DFT results

r2SCAN+rVV10 gives BaS·2H2O [P4mm, no. 99] an E_form of -1.4 eV/atom.
r2SCAN predicts that Lu4O5S [C2/m, no. 12] has an E_form of -3.6 eV/atom.
HSE06 predicts that NaGaO2 [Pna21] has an E_form of -1.9 eV/atom.
r2SCAN+rVV10 gives Li3TaS4 [P-43m, no. 215] an E_form of -1.3 eV/atom.
r2SCAN predicts that Er2Au [Pnma] has an E_form of -0.7 eV/atom.
r2SCAN gives NaFeS2 [R-3m, no. 166] an E_form of -0.8 eV/atom.
r2SCAN+rVV10 predicts that Cs2Sc5SbS10 [Pm, no. 6] has an E_form of -1.9 eV/atom.
PBE predicts that GdNi [P63/mmc] has an E_form of -0.1 eV/atom. Measurements on GdNi (Cmcm) find a formation enthalpy of -60 kJ/mol (by direct synthesis calorimetry).
r2SCAN+U+rVV10 gives Cr2B2O5 [P-1, no. 2] an E_form of -2.3 eV/atom.
PBE predicts that CuGaF6 [R32, no. 155] has an E_form of -1.9 eV/atom.
r2SCAN predicts that LuAP [Cmcm, no. 63] has an E_form of -3.5 eV/atom.
r2SCAN+rVV10 predicts that lead bromochloride [Imma, no. 74] has an E_form of -1.2 eV/atom.